Se [#15], P = 2 GPa by rev-vdW-DF2 → lattice constant a 13.41 Å, lattice constant b 9.815 Å, lattice constant c 8.933 Å, density 5.037 g/cm³, mean distance to the nearest neighbour 2.373 Å, shortest distance from Se to its first shell of neighbours 2.365 Å [observed: Se (γ) at ambient pressure: density 4.82 g/cm³]
Co<sub>4</sub>Pd<sub>3</sub>Ni<sub>3</sub> [#156], uniaxial strain ε = +2% along [11-20] by vdW-DF2 → net magnetic moment 1.0 μB per atom
In<sub>3</sub>GaAl<sub>2</sub>As<sub>6</sub> [#8], biaxially strained by +2.4% in the (001) plane by HSE06 → onset of strong absorption (10 per μm) 2.354 eV, reflectance at 589 nm 31.77 %, refractive index at 589 nm 3.564, extinction coefficient at 589 nm 0.252, refractive index at 193 nm 1.675, extinction coefficient at 193 nm 2.624
FeCo<sub>2</sub>Ni<sub>9</sub> [#123] by EAM (force field) (remark: without LO-TO splitting) → highest zone-center phonon frequency 317 cm⁻¹
TiSn<sub>3</sub>SSe<sub>7</sub> [#156], biaxially strained by -1.5% in the (0001) plane by rVV10 → energy relative to the unstrained cell 4.149 meV/atom, mean in-plane stress, positive in tension -1.739 GPa
Mn<sub>3</sub>P [#82], uniaxial strain ε = +0.8% along [001] by r²SCAN (remark: doubtful) → energy relative to the unstrained cell 0.517 meV/atom, uniaxial stress, positive in tension 1.571 GPa
CaLi [Pm-3m] by HSE06 → bulk modulus 16 GPa
Ba<sub>4</sub>PtAg [#12] by PBEsol → formation energy -0.4 eV per atom
LiSrH<sub>3</sub> [#221], using the LiBaH<sub>3</sub> cell parameters by SCAN → theoretical band gap 2.3 eV
Ba<sub>4</sub>Cu<sub>2</sub>Au [#2], ordered, space group P-1 by HSE06 (remark: doubtful: it includes the strain energy of another functional's geometry) → formation energy -0.2 eV per atom
Hg2ZnTe3 [I4/mmm] by MACE-MPA-0 (machine-learned potential) → bulk modulus 42 GPa
TaTiNbMo<sub>5</sub> [#107] by r2SCAN+SOC → density of states within about 0.2 eV of the Fermi level 0.650 states/eV per atom
SrPd<sub>4</sub>O<sub>8</sub> [#166], biaxially strained by +1.5% in the (0001) plane by r²SCAN → strain normal to the (0001) plane -1.743 %
ordered Zn<sub>0.875</sub>Hg<sub>0.125</sub>Se<sub>0.875</sub>Te<sub>0.125</sub> [#156] by MVS → theoretical band gap 1.5 eV
B1 NpS, biaxially strained by +2.4% in the (001) plane by LDA → density of states within about 0.2 eV of the Fermi level 3.345 states/eV per atom, mean Fermi velocity 1.032 10⁵ m/s, spin polarisation near the Fermi level 79.80 %, largest spin moment on one atom 3.240 μB, energy relative to the unstrained cell 21.77 meV/atom, mean in-plane stress, positive in tension 7.012 GPa [observed: unstrained NpS (Fm-3m): ordered moment 0.9 μB (for Np)]
L12 Ni3Ge [Pm-3m] by SevenNet-l3i5 (machine-learned potential) → volume 11 Å³ per atom